ScGaWO₆ in #163 by PET-OMat-S+D3(BJ) (machine-learned potential) -> single-crystal elastic constant C44 89.31 GPa, Poisson's ratio (Voigt–Reuss–Hill average) 0.293, speed of sound (longitudinal, polycrystalline) 6.604 km s⁻¹, v_t (polycrystal) 3.574 km s⁻¹, Debye temperature from elastic constants 527.8 K
Rb₂ZnF₂I₂ in #139 by SevenNet-0 (machine-learned potential) -> single-crystal elastic constant C44 4.65 GPa, Poisson's ratio (Voigt–Reuss–Hill average) 0.305
CaLaMn₄Ge₄ in #123 by PET-OMat-S (machine-learned potential) -> single-crystal elastic constant C44 64.09 GPa, Poisson's ratio (Voigt–Reuss–Hill average) 0.261, speed of sound (longitudinal, polycrystalline) 4.936 km s⁻¹, v_t (polycrystal) 2.806 km s⁻¹, Debye temperature from elastic constants 355.5 K
KGeP in P63mc by PET-MAD-S 1.6 (machine-learned potential) -> single-crystal elastic constant C44 26.93 GPa, Poisson's ratio (Voigt–Reuss–Hill average) 0.213, speed of sound (longitudinal, polycrystalline) 4.890 km s⁻¹, v_t (polycrystal) 2.954 km s⁻¹, Debye temperature from elastic constants 331.8 K
Fe₃CoPt₄ in #123 by SevenNet-l3i5 (machine-learned potential) -> single-crystal elastic constant C44 90.45 GPa, Poisson's ratio (Voigt–Reuss–Hill average) 0.355, speed of sound (longitudinal, polycrystalline) 4.716 km s⁻¹, v_t (polycrystal) 2.237 km s⁻¹, Debye temperature from elastic constants 312.6 K
Rh₄NiMn₅ in #156 by PET-OMat-S (machine-learned potential) -> single-crystal elastic constant C44 108.4 GPa, Poisson's ratio (Voigt–Reuss–Hill average) 0.249, speed of sound (longitudinal, polycrystalline) 6.102 km s⁻¹, v_t (polycrystal) 3.529 km s⁻¹, Debye temperature from elastic constants 508.1 K
Sn₂Ge₁₁Si in #160 by PET-MAD-S 1.6 (machine-learned potential) -> single-crystal elastic constant C44 27.51 GPa, Poisson's ratio (Voigt–Reuss–Hill average) 0.272, Vickers hardness (empirical model) 4.626 GPa, speed of sound (longitudinal, polycrystalline) 4.346 km s⁻¹, v_t (polycrystal) 2.433 km s⁻¹, Debye temperature from elastic constants 278.0 K
Mg₂GeO₄ in #122 by rigid-ion Morse (force field) -> single-crystal elastic constant C44 60.28 GPa, Poisson's ratio (Voigt–Reuss–Hill average) 0.362
BeAg2SnSe4 in I-4 by MACE-MPA-0 (machine-learned potential) -> single-crystal elastic constant C44 22.05 GPa, Poisson's ratio (Voigt–Reuss–Hill average) 0.346, speed of sound (longitudinal, polycrystalline) 3.568 km s⁻¹, v_t (polycrystal) 1.730 km s⁻¹, Debye temperature from elastic constants 197.8 K
MgTaCo₄Ga₂ in #123 by MACE-MPA-0 (machine-learned potential) -> single-crystal elastic constant C44 111.5 GPa, Poisson's ratio (Voigt–Reuss–Hill average) 0.294, speed of sound (longitudinal, polycrystalline) 5.332 km s⁻¹, v_t (polycrystal) 2.879 km s⁻¹, Debye temperature from elastic constants 408.7 K
BaFeSeO₆ in #149, in the BaFeTeO₆ lattice by GGA-PBEsol -> single-crystal elastic constant C44 30.36 GPa, highest spin magnetic moment among all atomic sites 1.736 μ_B, Poisson's ratio (Voigt–Reuss–Hill average) 0.262, speed of sound (longitudinal, polycrystalline) 5.331 km s⁻¹, v_t (polycrystal) 3.028 km s⁻¹, Debye temperature from elastic constants 412.6 K
Nb₂SiC in #194 by SevenNet-l3i5 (machine-learned potential) -> single-crystal elastic constant C44 128.2 GPa, Poisson's ratio (Voigt–Reuss–Hill average) 0.287, speed of sound (longitudinal, polycrystalline) 6.652 km s⁻¹, v_t (polycrystal) 3.635 km s⁻¹, Debye temperature from elastic constants 498.7 K
Na₃NO₃Se in #161 by MACE-MPA-0 (machine-learned potential) -> single-crystal elastic constant C44 21.81 GPa, Poisson's ratio (Voigt–Reuss–Hill average) 0.357, speed of sound (longitudinal, polycrystalline) 4.449 km s⁻¹, v_t (polycrystal) 2.099 km s⁻¹, Debye temperature from elastic constants 283.2 K
ScPt₅ in #191 by PET-OMat-S (machine-learned potential) -> single-crystal elastic constant C44 66.24 GPa, Poisson's ratio (Voigt–Reuss–Hill average) 0.337, speed of sound (longitudinal, polycrystalline) 4.202 km s⁻¹, v_t (polycrystal) 2.084 km s⁻¹, Debye temperature from elastic constants 266.2 K
Pb₄CdS₂Se₃ in #166 by PET-OMat-S (machine-learned potential) -> single-crystal elastic constant C44 24.44 GPa, Poisson's ratio (Voigt–Reuss–Hill average) 0.332, speed of sound (longitudinal, polycrystalline) 3.141 km s⁻¹, v_t (polycrystal) 1.575 km s⁻¹, Debye temperature from elastic constants 174.3 K
Fe7Si in I4/mmm by PET-OMat-S (machine-learned potential) -> single-crystal elastic constant C44 125.0 GPa, Poisson's ratio (Voigt–Reuss–Hill average) 0.274, speed of sound (longitudinal, polycrystalline) 5.863 km s⁻¹, v_t (polycrystal) 3.271 km s⁻¹, Debye temperature from elastic constants 484.3 K
TiFeGa in I4mm, on the lattice of VFeGa by PET-OMat-S (machine-learned potential) -> single-crystal elastic constant C44 95.38 GPa, Poisson's ratio (Voigt–Reuss–Hill average) 0.390, speed of sound (longitudinal, polycrystalline) 5.655 km s⁻¹, v_t (polycrystal) 2.401 km s⁻¹, Debye temperature from elastic constants 345.6 K
Fe3Se3S in R-3m by SevenNet-0 (machine-learned potential) -> single-crystal elastic constant C44 29.91 GPa, Poisson's ratio (Voigt–Reuss–Hill average) 0.205, speed of sound (longitudinal, polycrystalline) 3.511 km s⁻¹, v_t (polycrystal) 2.139 km s⁻¹, Debye temperature from elastic constants 271.5 K
CaAuZn₂Ga in #107 by PET-OMat-S (machine-learned potential) -> single-crystal elastic constant C44 17.72 GPa, Poisson's ratio (Voigt–Reuss–Hill average) 0.390, speed of sound (longitudinal, polycrystalline) 3.426 km s⁻¹, v_t (polycrystal) 1.454 km s⁻¹, Debye temperature from elastic constants 179.7 K
Na₂InBiI₆ in #146 by PET-OMat-S (machine-learned potential) -> single-crystal elastic constant C44 5.57 GPa, Poisson's ratio (Voigt–Reuss–Hill average) 0.340, speed of sound (longitudinal, polycrystalline) 2.049 km s⁻¹, v_t (polycrystal) 1.009 km s⁻¹, Debye temperature from elastic constants 95.84 K
LaGeBi₂ in #123 by PET-OMat-S (machine-learned potential) -> single-crystal elastic constant C44 21.49 GPa, Poisson's ratio (Voigt–Reuss–Hill average) 0.348, speed of sound (longitudinal, polycrystalline) 3.035 km s⁻¹, v_t (polycrystal) 1.466 km s⁻¹, Debye temperature from elastic constants 160.3 K
VAg₈ in #139 by PET-OMat-S (machine-learned potential) -> single-crystal elastic constant C44 38.53 GPa, Poisson's ratio (Voigt–Reuss–Hill average) 0.377, speed of sound (longitudinal, polycrystalline) 3.476 km s⁻¹, v_t (polycrystal) 1.544 km s⁻¹, Debye temperature from elastic constants 199.1 K
Zr₆Cr in #148 by PET-OMat-S (machine-learned potential) -> single-crystal elastic constant C44 10.43 GPa, Poisson's ratio (Voigt–Reuss–Hill average) 0.435, speed of sound (longitudinal, polycrystalline) 3.909 km s⁻¹, v_t (polycrystal) 1.326 km s⁻¹, Debye temperature from elastic constants 161.3 K
Pt₂SeO in #123 by MACE-MPA-0 (machine-learned potential) -> single-crystal elastic constant C44 3.13 GPa, Poisson's ratio (Voigt–Reuss–Hill average) 0.453
NaCrS2 in P-3m1, on the lattice of NaRhS2 by GGA-PBEsol -> single-crystal elastic constant C44 34.60 GPa, highest spin magnetic moment among all atomic sites 2.830 μ_B, Poisson's ratio (Voigt–Reuss–Hill average) 0.245, speed of sound (longitudinal, polycrystalline) 6.005 km s⁻¹, v_t (polycrystal) 3.491 km s⁻¹, Debye temperature from elastic constants 443.9 K [experiment: unstrained NaCrS2 (O3-type layered, rhombohedral, R-3m): ordered moment = 3 μB (for Cr, quoted experimental value)]
Nb3ZrSi2Sn2 in P-6m2 by PET-OMat-S (machine-learned potential) -> single-crystal elastic constant C44 119.6 GPa, Poisson's ratio (Voigt–Reuss–Hill average) 0.308, speed of sound (longitudinal, polycrystalline) 5.281 km s⁻¹, v_t (polycrystal) 2.779 km s⁻¹, Debye temperature from elastic constants 340.4 K
Zr₂Au₂C in #166 by MACE-MPA-0 (machine-learned potential) -> single-crystal elastic constant C44 51.27 GPa, Poisson's ratio (Voigt–Reuss–Hill average) 0.329, speed of sound (longitudinal, polycrystalline) 4.140 km s⁻¹, v_t (polycrystal) 2.092 km s⁻¹, Debye temperature from elastic constants 267.9 K
ordered Cs₀.₅K₀.₅AlPb in #99 by PET-MAD-S 1.6 (machine-learned potential) -> single-crystal elastic constant C44 1.65 GPa, Poisson's ratio (Voigt–Reuss–Hill average) 0.244
ordered SnS₀.₂₅Se₀.₅Te₀.₂₅ in #123 by MACE-MPA-0 (machine-learned potential) -> single-crystal elastic constant C44 5.59 GPa, Poisson's ratio (Voigt–Reuss–Hill average) 0.342, speed of sound (longitudinal, polycrystalline) 3.434 km s⁻¹, v_t (polycrystal) 1.682 km s⁻¹, Debye temperature from elastic constants 184.4 K
CaCo2AsP in I4mm by MACE-MPA-0 (machine-learned potential) (remark: doubtful: it relaxed to a cell whose proportions differ from the given one's by over 8%) -> single-crystal elastic constant C44 29.29 GPa, Poisson's ratio (Voigt–Reuss–Hill average) 0.299, speed of sound (longitudinal, polycrystalline) 4.217 km s⁻¹, v_t (polycrystal) 2.258 km s⁻¹, Debye temperature from elastic constants 297.8 K
La₃Mg₄Y in #123 by SevenNet-l3i5 (machine-learned potential) -> single-crystal elastic constant C44 20.57 GPa, Poisson's ratio (Voigt–Reuss–Hill average) 0.376
ordered Zr₀.₅Ti₀.₅GeSe in #99 by r²SCAN -> single-crystal elastic constant C44 73.33 GPa, Poisson's ratio (Voigt–Reuss–Hill average) 0.228, speed of sound (longitudinal, polycrystalline) 5.547 km s⁻¹, v_t (polycrystal) 3.293 km s⁻¹, Debye temperature from elastic constants 412.5 K